At the LDA level, hexagonal gallium telluride (remark: doubtful: it includes the strain energy of another functional's geometry) shows a relative energy E$_{rel}$ (reference: P63mc structure) of 0.31 meV/atom.
According to PBEsol, MgMnSeTe (space group No. 25) (remark: not the ground state) has a m$_{h}$* (harmonic average over directions) of 0.334 mₑ, a Hill-averaged shear modulus G$_{H}$ of 12.30 GPa, a modulus of elasticity (Hill average) of 33.85 GPa, a largest local magnetic moment (spin contribution) of 4.167 μB, a polycrystalline Poisson's ratio ν (Hill average) of 0.376 and a longitudinal wave speed c$_{L}$ in a polycrystal of 3.848 km s⁻¹.
According to LDA (VWN), CuGeSb$_{2}$S$_{5}$ (space group No. 156) (+1% biaxial strain in the (0001) plane, other dimensions held) has a D(E) averaged from about 0.2 eV below to about 0.2 eV above E$_{F}$ of 0.470 states/eV per atom.
According to PBEsol, LiPdGa$_{2}$ (space group No. 225) has a D(E) averaged from about 0.4 eV below to about 0.4 eV above E$_{F}$ of 0.241 states/eV per atom.
At the r2SCAN level, Ti2V2Si3Ge (space group Pm) (-1% uniaxial strain along [010]) shows a largest Si–ligand distance in the first coordination shell of 2.817 Å and an average transverse strain of 0.346 %.
According to PBEsol, CuAu-type In$_{0.5}$Ga$_{0.5}$As (remark: doubtful: the run may have ended in a false, metastable or unconverged electronic or spin state) has a longitudinal wave speed c$_{L}$ in a polycrystal of 4.311 km s⁻¹, a v$_{t}$ (polycrystal) of 2.348 km s⁻¹ and a θ$_{D}$^el of 265.3 K.
According to r2SCAN, SrCo3O4 (space group P1) has a total magnetic moment per atom of 0.0 Bohr magnetons per atom.
According to LDA (VWN), alpha-lithium aluminate (at 6 GPa) has a calculated E$_{g}$^dir of 6.659 eV.
According to SevenNet-0 (machine-learned potential), orthorhombic indium monosulfide (+1.5% shear strain between [100] and [001]) (remark: doubtful: it relaxed to a cell whose proportions differ from the given one's by over 8%) has an E(ε) − E(0) of 0.184 meV/atom and a shearing stress of 0.142 GPa.
At the r2SCAN level, PtCu$_{2}$Al$_{3}$ (space group No. 123) (+1.12% shear strain between [001] and [100]) shows an average nearest-neighbor distance ⟨d$_{NN}$⟩ of 2.587 Å, a minimum first-shell distance around Pt of 2.620 Å and a largest Pt–ligand distance in the first coordination shell of 3.102 Å.
At the WC level, indium bismuthide (InBi) (space group No. 216) shows a Hill-averaged shear modulus G$_{H}$ of 13.99 GPa, a modulus of elasticity (Hill average) of 37.20 GPa and a relative energy E$_{rel}$ (reference: P4/nmm structure) of 67.75 meV/atom.
According to revTPSS, TiMoN$_{2}$ (space group No. 123) has a V/N of 10 A^3/atom.
According to AM05+U, VCuBr$_{2}$F (space group No. 10) has a total magnetic moment per atom of 0.6 Bohr magnetons per atom.
At the MACE-MPA-0 (machine-learned potential) level, Sr$_{2}$ZrTiO$_{6}$ (space group No. 225) shows a V/N of 13 A^3/atom.
At the PBE level, a freestanding sheet of Bi$_{3}$Sb$_{3}$Se$_{2}$STe$_{6}$ (+4.5% uniaxial strain in its plane, at right angles to a shortest lattice vector) shows a CBM effective mass of 0.11 mₑ.
At the r2SCAN level, CuAuRe$_{2}$O$_{8}$ (space group No. 82) (on the lattice of NaAuRe2O8) shows an average nearest-neighbor distance ⟨d$_{NN}$⟩ of 1.873 Å and an average Cu-site bond length (8 nearest neighbors) of 2.512 Å.
According to r2SCAN, Rb$_{2}$AuCuO$_{2}$ (space group No. 12) has a calculated E$_{g}$^dir of 1.328 eV.
According to PBE+D3(BJ), potassium chloride (KCl) has a m$_{h}$* (harmonic average over directions) of 1.646 mₑ.
According to PBEsol, ScIn$_{2}$BN$_{4}$ (space group No. 156) has a V/N of 13 A^3/atom.
At the LDA level, TaNbCr$_{2}$Al$_{2}$C$_{2}$ (space group No. 156) shows a V/N of 12 A^3/atom.
According to vdW-DF-cx, Au$_{2}$AgIn$_{3}$Sn$_{6}$ (space group No. 8) has a D(E) averaged from about 0.4 eV below to about 0.4 eV above E$_{F}$ of 0.414 states/eV per atom.
According to SevenNet-l3i5 (machine-learned potential), Ta2WMo3 (space group Amm2) (+2.25% shear strain between [001] and [100]) has an E(ε) − E(0) of 1.403 meV/atom and a shearing stress of 1.199 GPa.
At the PBE level, LaYTi$_{2}$O$_{6}$ (space group No. 123) shows a D(E) averaged from about 0.2 eV below to about 0.2 eV above E$_{F}$ of 0.423 states/eV per atom.
At the PBEsol level, InBN$_{2}$ (space group No. 160) (at 10 GPa) shows a V/N of 10 A^3/atom.
At the PBE0+D3(BJ)-ATM level, ordered Sc$_{0.75}$Ga$_{0.25}$N (space group No. 123) shows a calculated VBM–CBM gap of 1.9 eV.
According to PBEsol+D3(BJ), NaSb (space group No. 194) (started as NiAs type) (remark: doubtful: it includes the strain energy of another functional's geometry) has a relative energy E$_{rel}$ (reference: P21/c structure) of 495.2 meV/atom.
According to PBE, ordered ZnS$_{0.5}$Se$_{0.5}$ (space group No. 160) (remark: without LO-TO splitting) has a highest optical phonon frequency at Γ of 285 cm^-1.
According to PBEsol, cubic perovskite lead metastannate (at 9 GPa) has a calculated E$_{g}$^dir of 2.811 eV. When PbSnO3 (Fd-3m) at ambient pressure is measured, the band gap is 2.8 eV (powder, UV-vis diffuse reflectance).
According to PBEsol, Sr$_{2}$TiNbO$_{6}$ (space group No. 123) (-1.5% biaxial strain in the (001) plane) has a V/N of 12 A^3/atom.
According to PBEsol, ScSbO3 (space group R3m) has a V/N of 14 A^3/atom.
At the PBEsol level, In2AlP2As (space group Cm) (-1% uniaxial strain along [010]) shows a V/N of 24 A^3/atom.
At the r2SCAN+D3(BJ)-ATM level, trigonal tellurium (space group No. 154) shows a softest optical mode frequency at q = 0 (negative if unstable) of 86.80 cm^-1.